{"compound": "KInSTe", "space_group": "Cc", "system": "on the lattice of AgInSTe", "method": "DFT (PBEsol)", "remark": "without LO-TO splitting", "top zone-centre optical mode [cm^-1]": 341}
{"compound": "magnesium carbodiimide", "space_group": "R-3m, #166", "system": "-3% uniaxial strain along [11-20]", "method": "DFT (PBEsol)", "remark": "without LO-TO splitting", "top zone-centre optical mode [cm^-1]": 2157}
{"compound": "NaLaOSe", "space_group": "P4/nmm, #129", "method": "r2SCAN+D3(BJ)", "remark": "without LO-TO splitting", "top zone-centre optical mode [cm^-1]": 463}
{"compound": "Sn8RhRu3", "space_group": "P422, #89", "system": "+2% biaxial strain in the (100) plane", "method": "DFT (PBEsol)", "remark": "without LO-TO splitting", "top zone-centre optical mode [cm^-1]": 220}
{"compound": "zinc-blende CdS", "space_group": "F-43m", "system": "+4.5% shear strain between [110] and [001]", "method": "DFT (PBEsol)", "remark": "without LO-TO splitting", "top zone-centre optical mode [cm^-1]": 233, "measured": "CdS (F-43m): highest zone-centre phonon = 246 cm⁻¹ (film, 4.1 nm, 100 K, in situ resonant Raman)"}
{"compound": "Al4GaInPd4", "space_group": "C2/m, #12", "system": "-3% uniaxial strain along [001], other dimensions held", "method": "DFT (PBEsol)", "remark": "without LO-TO splitting", "top zone-centre optical mode [cm^-1]": 347}
{"compound": "Cu2MgSiSe2Te2", "space_group": "C2", "method": "DFT (r2SCAN)", "remark": "without LO-TO splitting", "top zone-centre optical mode [cm^-1]": 383}
{"compound": "Ga2Au3Sr", "space_group": "P6/mmm, #191", "method": "PET-OMAD-S (machine-learned potential)", "remark": "without LO-TO splitting", "top zone-centre optical mode [cm^-1]": 189}
{"compound": "In4Se3S", "space_group": "R3m, #160", "system": "at 2 GPa", "method": "r2SCAN+D3(BJ)", "remark": "without LO-TO splitting", "top zone-centre optical mode [cm^-1]": 278}
{"compound": "TlMgRbF4", "space_group": "I4mm, #107", "system": "-1.2% biaxial strain in the (001) plane", "method": "DFT (r2SCAN)", "remark": "without LO-TO splitting", "top zone-centre optical mode [cm^-1]": 476}
{"compound": "TaAs2", "space_group": "P6422", "method": "DFT-LDA", "remark": "without LO-TO splitting", "top zone-centre optical mode [cm^-1]": 223, "measured": "TaAs2 (monoclinic, C2/m): highest zone-centre phonon = 286.3 cm⁻¹ (single crystal, 10 K, polarized Raman scattering)"}
{"compound": "HgCdMgSe3", "space_group": "P-4m2, #115", "method": "DFT (r2SCAN)", "remark": "without LO-TO splitting", "top zone-centre optical mode [cm^-1]": 309}
{"compound": "Al2AsBi", "space_group": "I-42d, #122", "method": "DFT (PBEsol)", "remark": "without LO-TO splitting", "top zone-centre optical mode [cm^-1]": 348}
{"compound": "beryllium monosulfide", "space_group": "P42/mnm, #136", "method": "DFT (r2SCAN)", "remark": "without LO-TO splitting", "top zone-centre optical mode [cm^-1]": 620}
{"compound": "VBrCl", "space_group": "P3m1, #156", "method": "HSE06+D3(BJ)", "remark": "not the ground state; without LO-TO splitting", "top zone-centre optical mode [cm^-1]": 282}
{"compound": "tetragonal yttrium dicarbide", "method": "SOGGA", "remark": "without LO-TO splitting", "top zone-centre optical mode [cm^-1]": 1636}
{"compound": "CuHfSc4", "space_group": "P4/mmm, #123", "method": "PET-OMat-S (machine-learned potential)", "remark": "without LO-TO splitting", "top zone-centre optical mode [cm^-1]": 194}
{"compound": "HgGeSb2", "space_group": "R-3m", "system": "on the lattice of InGeSb2", "method": "optB88-vdW", "remark": "without LO-TO splitting", "top zone-centre optical mode [cm^-1]": 109}
{"compound": "Se", "space_group": "P3121", "system": "+0.75% shear strain between [11-20] and [0001]", "method": "rev-vdW-DF2", "remark": "without LO-TO splitting", "top zone-centre optical mode [cm^-1]": 197, "measured": "unstrained Se (chain-structured selenium, P3121): highest zone-centre phonon = 236 cm⁻¹ (powder, Raman spectroscopy)"}
{"compound": "HgSiF6", "space_group": "R-3", "method": "DFT (r2SCAN)", "remark": "without LO-TO splitting", "top zone-centre optical mode [cm^-1]": 697}
{"compound": "boron nitride", "space_group": "Fmm2, #42", "system": "+3.6% shear strain between [001] and [010]", "method": "DFT-LDA", "remark": "without LO-TO splitting", "top zone-centre optical mode [cm^-1]": 1419, "measured": "unstrained BN (hexagonal, AA' stacking, P63/mmc): highest zone-centre phonon = 1366 cm⁻¹ (Raman spectroscopy)"}
{"compound": "Mn2CoGe", "space_group": "F-43m", "system": "-0.75% uniaxial strain along [001]", "method": "CHGNet 0.3.0 (machine-learned potential)", "remark": "without LO-TO splitting", "top zone-centre optical mode [cm^-1]": 158}
{"compound": "Zn3CdIn2P2N8", "space_group": "P1", "method": "hybrid DFT (HSE06)", "remark": "without LO-TO splitting", "top zone-centre optical mode [cm^-1]": 940}
{"compound": "WC-type osmium monoboride", "method": "PET-OMAD-S (machine-learned potential)", "remark": "without LO-TO splitting", "top zone-centre optical mode [cm^-1]": 610}
{"compound": "molybdenum diarsenide", "space_group": "C2/m, #12", "system": "-0.8% biaxial strain in the (001) plane", "method": "PET-MAD-S 1.6 (machine-learned potential)", "remark": "without LO-TO splitting", "top zone-centre optical mode [cm^-1]": 276}
{"compound": "Mn3ZnC", "space_group": "Pm-3m", "system": "+1.2% biaxial strain in the (110) plane", "method": "DFT (PBEsol)", "remark": "without LO-TO splitting", "top zone-centre optical mode [cm^-1]": 753}
{"compound": "ZrHfB4", "space_group": "Pmmm, #47", "method": "DFT (PBEsol)", "remark": "without LO-TO splitting", "top zone-centre optical mode [cm^-1]": 813}
{"compound": "AlAg2BaS4", "space_group": "I222, #23", "method": "DFT (PBEsol)", "remark": "without LO-TO splitting", "top zone-centre optical mode [cm^-1]": 429}
{"compound": "MgCd2S2Te", "space_group": "P3m1, #156", "method": "PET-OMat-S (machine-learned potential)", "remark": "without LO-TO splitting", "top zone-centre optical mode [cm^-1]": 286}
{"compound": "CuNb2C MAX phase", "method": "DFT (PBEsol)", "remark": "without LO-TO splitting", "top zone-centre optical mode [cm^-1]": 657}
{"compound": "AlGaZn2Sc", "space_group": "Imm2, #44", "system": "on the lattice of LaZn2GaAl", "method": "DFT (r2SCAN)", "remark": "without LO-TO splitting", "top zone-centre optical mode [cm^-1]": 243}
{"compound": "K4IBrCl2F4", "space_group": "Amm2, #38", "system": "-3% biaxial strain in the (001) plane", "method": "DFT (r2SCAN)", "remark": "without LO-TO splitting", "top zone-centre optical mode [cm^-1]": 367}